compound; space group; system; theory; result; lab value
(010) ZnGa₃ON₃ surface; P1; -; r²SCAN; surface energy σ 1.43 J m⁻²; -
CdAl₄Sb₄S; R3m; -; r2SCAN+rVV10; atomic volume 28.4 Å³/atom; -
rammelsbergite (nickel diarsenide); -; -; phonons alone in r2SCAN, at 300 K; "300 K mean free path of conduction electrons 12.4 nm; phonon-limited electrical resistivity at 300 K 16.03 μΩ·cm"; -
AgCuCdSiSe4; I-4; -; r²SCAN; "crystallographic density Dx 5.45 g/cm3; decomposition energy ΔEd (compound minus competing phases) 11 meV atom⁻¹; atomisation energy per atom 3.28 eV per atom"; -
tellurium-I; -; -; strained cells' levels (r2SCAN, without spin-orbit coupling); conduction-band deformation potential 1.2 eV; -
Y₂Se; R3̄m; -; r²SCAN; net spin moment 0.00 μB per atom; -
(221) B2 TiCo surface; Pm3̄m; -; r²SCAN; surface energy σ 2.63 J m⁻²; -
PtCuGa4; P4/mmm; -; r²SCAN; net spin moment 0.00 μB per atom; -
indium(II) sulfide (InS); P6₃/mmc; -; rev-vdW-DF2; calculated bandgap 0.67 eV; InS (Pnnm): band gap = 1.9 eV (single crystal, 300 K, optical measurements)
Rh₃Se₈; R3̄; -; r²SCAN; net spin moment 0.00 μB per atom; -
ZnNiP₄O₁₂; C2/c; -; r2SCAN+U; "maximum local magnetic moment 1.74 Bohr magnetons; magnetisation μ0M 0.00 T; E(lowest non-FM order) − E(FM) -2 meV per magnetic atom"; -
Ho₃Tl₄; R3̄; -; r2SCAN with the coupling to phonons; electronic specific heat coefficient γ calculated with r2SCAN 19.57 mJ/(mol K²); -
Fe4Ni5Zn; P4/mmm; -; r²SCAN; calculated bandgap 0.00 eV; -
silver gallium germanium sulfide (AgGaGeS₄); P1; -; strained cells' stresses (r2SCAN); longitudinal elastic modulus (AMSET input) 57 GPa; -
SnP2Se6; R3; -; r2SCAN+rVV10; "shear modulus G 15 GPa; Young's modulus E 37 GPa"; -
CaMgGeO₄ olivine; -; temperature: 300, mass of: Mg, mass: 40.1; Boltzmann equation in r2SCAN, with Mg's mass set to 40.1; "share of κ_lat due to interband phonon tunnelling at 300 K (r2SCAN, Boltzmann equation, mass substitution on one element) 5.77 %; Γ_4ph/Γ_total of heat-carrying phonons at 300 K (r2SCAN, BTE, mass of one element changed) 3.4 %; phonon mean free path at 50% cumulative lattice thermal conductivity at 300 K (BTE, r2SCAN, one element's mass changed) 44.0 nm; a-axis lattice thermal conductivity κ_lat at 300 K with mass substitution on one element (r2SCAN, phonon BTE) 4.79 W m-1 K-1; r2SCAN lattice thermal conductivity κ_lat in the b direction at 300 K from the Boltzmann transport equation with one element's mass altered 7.07 W m-1 K-1; κph ∥ c (300 K, phonon BTE, DFT-r2SCAN, modified mass for one element) 8.00 W m-1 K-1"; -